Simulation summary

Hg3AsS4Cl (#186) / DFT-PBE / density: 5.65 g cm⁻³ / decomposition energy (negative if stable): 7 meV per atom / E_coh: 2.16 eV/atom
LaSn3 (#194) / DFT-PBE / cell volume per atom: 28.3 A^3/atom; vs measured: LaSn3 (Pm-3m): volume = 27.17 Å³/atom (diffraction)
BaGa(BO3)F2 (P63/m) / DFT-HSE06 / calculated energy band gap: 7.22 eV
Heusler Co2TiAl (Fm-3m) / DFT-r2SCAN / maximum on-site magnetic moment: 1.11 μ_B / magnetisation μ_0M: 0.00 T / Fermi-level spin polarization magnitude: 0.0 % / lowest energy among non-FM spin configurations, referenced to FM: -23 meV per magnetic atom; vs measured: ordered moment = 0.35 μB (for Co), saturation moment per atom = 0.177 μB (L2_1)
Pm2O3 (#167) / DFT-HSE06 (remark: 4f levels left out) / calculated minimum direct energy gap: 5.79 eV
CaFe2O4-type SrSm2O4 / DFT-HSE06 / cell volume per atom: 15.5 A^3/atom
NaPS3 (#11) / DFT-PBE / net magnetization: 0.00 μB/atom
Fe2UO6 (#136) / r2SCAN+U / cell volume per atom: 11.8 A^3/atom
SrLaCoO4 (#2) / r2SCAN+U / magnetisation μ_0M: 0.00 T / lowest energy among non-FM spin configurations, referenced to FM: -240 meV per magnetic atom
NaInF4 (I41/amd) / DFT-r2SCAN / cell volume per atom: 11.9 A^3/atom
Sr2CrOsO6 (#124) / r2SCANh / calculated energy band gap: 1.75 eV
EuMg2Sb2 (#164) / DFT-PBE / density: 4.97 g cm⁻³ / decomposition energy (negative if stable): -121 meV per atom / E_coh: 2.81 eV/atom / D(E_F): 0.16 per eV per atom
Na4Ba2O(PO4)2 (#139) / DFT-r2SCAN / net magnetization: 0.00 μB/atom
Rb2HgNiCl6 (#166) / r2SCAN+rVV10 / maximum on-site magnetic moment: 1.61 μ_B / magnetisation μ_0M: 0.00 T / lowest energy among non-FM spin configurations, referenced to FM: -17 meV per magnetic atom
AuAlTe2 (#72) / r2SCAN+rVV10 / calculated minimum direct energy gap: 1.08 eV
LiCoAsO4 (#122) / DFT-HSE06 / maximum on-site magnetic moment: 2.61 μ_B / magnetisation μ_0M: 0.00 T